Calculated properties

Compound  Space group  Theory  Remark  Result  lab value
YHTe  P63/mmc  PBE  -  density 6.11 g/cm³; energy above competing phases 42 meV/atom; cohesive energy 4.08 eV/atom  -
rhombohedral Lu2Ru3Si  R-3m, no. 166  r2SCAN  the magnetic order is undecided  net moment 0.3 μB per atom  -
cubic Sm3BiN  Pm-3m, no. 221  r2SCAN  -  energy of formation -1.1 eV per atom  -
hexagonal Na3Bi  P63/mmc  r2SCAN  -  volume 31 Å³ per atom  -
monoclinic Li3Cr3V4O10  C2/m, no. 12  r²SCAN+U  -  energy of formation -2.3 eV per atom  -
monoclinic Ni2SeS5  P2_1, no. 4  PBE  -  density 3.01 g/cm³; energy above competing phases 39 meV/atom; cohesive energy 3.61 eV/atom  -
orthorhombic Na2AgSb  Cmcm, no. 63  r²SCAN+rVV10  -  bulk modulus 28 GPa  -
orthorhombic Ti6MoIr  Pmmn, no. 59  r2SCAN  -  energy of formation -0.4 eV per atom  -
tetragonal LaAu3Sb2  P4/nmm, no. 129  r2SCAN  -  density 11.45 g/cm³; energy above competing phases 55 meV/atom; cohesive energy 3.77 eV/atom; states at Fermi level 0.26 per eV per atom  -
hexagonal Hg3AsS4Cl  P6_3mc, no. 186  HSE06  -  theoretical least direct gap 2.73 eV; theoretical band gap with spin-orbit coupling 2.27 eV  band gap = 2.41 eV (optical absorption)
tetragonal LiIrP  P4/nmm, no. 129  r2SCAN  -  energy of formation -0.7 eV per atom  -
rhombohedral Mg2NCl  R-3m, no. 166  evGW0  -  theoretical band gap 4.6 eV  -